- SnZrSe4 in No. 12, uniaxially strained by +2% along [001]: PBE+D3(BJ) cell volume per atom 25.3 Å³ per atom
- H2CdO2, 2D sheet, both in-plane lattice constants changed by +2%: HSE06@PBE VBM depth below vacuum 5.78 eV
- CsCl-type PbTe: DFT (PBE) calculated density 8.723 g/cm3, ⟨dNN⟩ 3.459 angstrom, a 3.994 angstrom, ⟨d⟩ from the Pb site to its 8 NNs 3.459 angstrom [experiment: PbTe (altaite, Fm-3m): density 8.2 g/cm³]
- Al2BiLaO6 in No. 155: r2SCAN meta-GGA cell volume per atom 10.8 Å³ per atom
- ZrSiC2 in No. 115: SevenNet-0 (machine-learned potential) (remark: doubtful: it relaxed to a cell whose proportions differ from the given one's by over 8%) E_f -0.14 eV per atom
- GeTe in F-43m: optB88-vdW E − E_rocksalt 264.6 meV per atom
- fcc Ni: DFT-LDA cell volume per atom 10.1 Å³ per atom [experiment: volume 10.94 Å³/atom (293 K, diffraction)]
- GaAlSe3 in C2/m: DFT (PBE) E_f -0.64 eV per atom